Simulation summary

We ran DFT (PBE) on neutral $\mathrm{v_{O}}$ (site 3 of 5) in BiSbAs$_2$O$_{10}$ (#2) (periodic cell with 28 atoms) (remark: doubtful) and found that its calculated largest energy gap near the Fermi level is 0.960 eV.
When neutral $\mathrm{Ga_{i}}$ in ordered In$_{0.5}$Ga$_{0.25}$Al$_{0.25}$N (#82) (periodic cell with 32 atoms) is calculated with DFT (LDA), the calculated largest energy gap near the Fermi level is 0.628 eV and the calculated HOMO-LUMO energy gap ΔE$_{HL}$ is 0.000 eV.
When defect chalcopyrite cadmium selenogallate (#82) is calculated with DFT (PBE), the calculated largest energy gap near the Fermi level is 1.329 eV and the calculated HOMO-LUMO energy gap ΔE$_{HL}$ is 1.329 eV. As measured, it has a band gap of 2.43 eV.
When neutral $\mathrm{v_{Mo}}$ in a sheet of molybdenum(IV) sulfide (MoS$_2$) (with -2.4% equibiaxial in-plane strain applied to a 36-atom cell) is calculated with hybrid DFT (HSE06), the calculated largest energy gap near the Fermi level is 1.018 eV and the calculated HOMO-LUMO energy gap ΔE$_{HL}$ is 0.635 eV.
When $\mathrm{C_{N}}$ (next to 3 Ge) in ordered Ge$_{1.5}$Si$_{1.5}$N$_4$ (#174) (site fraction 1/16) is calculated with HSE03, the calculated largest energy gap near the Fermi level is 1.564 eV, the calculated HOMO-LUMO energy gap ΔE$_{HL}$ is 1.522 eV, the net spin magnetisation per cell is 1 μ_B and the maximum site-projected spin moment is 0.408 μ_B.
We ran WC on LiAlO2 (P3m1) and found that its calculated largest energy gap near the Fermi level is 1.995 eV and its calculated HOMO-LUMO energy gap ΔE$_{HL}$ is 1.995 eV.
When neutral $\mathrm{v_{O}}$ (6-fold site) in BaPbZr$_2$O$_6$ (#25) (periodic cell with 30 atoms) is calculated with DFT (PBEsol), the calculated largest energy gap near the Fermi level is 2.775 eV and the calculated HOMO-LUMO energy gap ΔE$_{HL}$ is 0.161 eV.
When a neutral Se-on-Ag antisite in chalcopyrite AgInSe2 (I-42d) (32-atom cell) is calculated with HSEsol (remark: doubtful), the calculated largest energy gap near the Fermi level is 0.246 eV and the calculated HOMO-LUMO energy gap ΔE$_{HL}$ is 0.246 eV. Experiment gives undoped AgInSe2 (chalcopyrite, I-42d) a band gap of 1.24 eV.
We ran HSE06@PBE on neutral $\mathrm{H_{i}}$ in Sr$_2$Zr$_7$O$_{16}$ (#148) (periodic cell with 25 atoms) and found that its calculated largest energy gap near the Fermi level is 4.202 eV, its calculated HOMO-LUMO energy gap ΔE$_{HL}$ is 1.010 eV, its net spin magnetisation per cell is 1 μ_B and its maximum site-projected spin moment is 0.105 μ_B.
When $\mathrm{Al_{Ge}}$ (site 2 of 2) in Zr$_3$Ge$_3$N$_8$ (#5) (site fraction 1/6) is calculated with DFT (r2SCAN), the calculated largest energy gap near the Fermi level is 1.936 eV and the calculated HOMO-LUMO energy gap ΔE$_{HL}$ is 0.000 eV.
When MoSeTe (#51) is calculated with PBE+D3(BJ), the calculated largest energy gap near the Fermi level is 0.593 eV and the calculated HOMO-LUMO energy gap ΔE$_{HL}$ is 0.593 eV.
We ran hybrid DFT (HSE06) on ordered Mg$_{0.5}$Cd$_{0.5}$Se (#186) and found that its calculated largest energy gap near the Fermi level is 2.219 eV and its calculated HOMO-LUMO energy gap ΔE$_{HL}$ is 2.219 eV.
We ran DFT (PBE) on $\mathrm{Mg_{Ni}}$ in layered perovskite dipotassium nickel tetrafluoride (site fraction 1/4) and found that its calculated largest energy gap near the Fermi level is 1.764 eV and its calculated HOMO-LUMO energy gap ΔE$_{HL}$ is 1.711 eV.
When $\mathrm{Se_{Cl}}$ in CsO$_3$Cl (#11) (25% Se substitution) is calculated with mBJ, the calculated largest energy gap near the Fermi level is 4.874 eV and the calculated HOMO-LUMO energy gap ΔE$_{HL}$ is 2.426 eV.
When SnSSe (#5) is calculated with PBE0, the calculated largest energy gap near the Fermi level is 2.036 eV and the calculated HOMO-LUMO energy gap ΔE$_{HL}$ is 2.036 eV. As measured, SnSSe (alloy, P-3m1) has a band gap of 1.59 eV (nanostructure, diffuse reflectance).
When a two-dimensional (2D) nanosheet of ordered Sb$_2$S$_{1.5}$Te$_{1.5}$ is calculated with hybrid DFT (HSE06), the calculated largest energy gap near the Fermi level is 1.245 eV and the calculated HOMO-LUMO energy gap ΔE$_{HL}$ is 1.245 eV.